Calculated properties

Zr₄NS (#109) by r²SCAN => volume 19 Å3/atom
CuTiZr (#107) by r²SCAN => volume 17 Å3/atom
Sr₂GeF₈ (#12) by r²SCAN => volume 15 Å3/atom
Mn₂CuLiO₆ (#8) by r²SCAN+U => volume 12 Å3/atom
TaNaS₂ (#194) by r²SCAN => volume 18 Å3/atom
In₅Hf₂Mg (#55) by r²SCAN => volume 22 Å3/atom
Pt₂PdSb₂ (#166) by r²SCAN => volume 20 Å3/atom
C10H8N2 (P21/c) by r²SCAN+rVV10 => volume 10 Å3/atom; vs measured: volume = 10.67 Å³/atom (100 K, diffraction)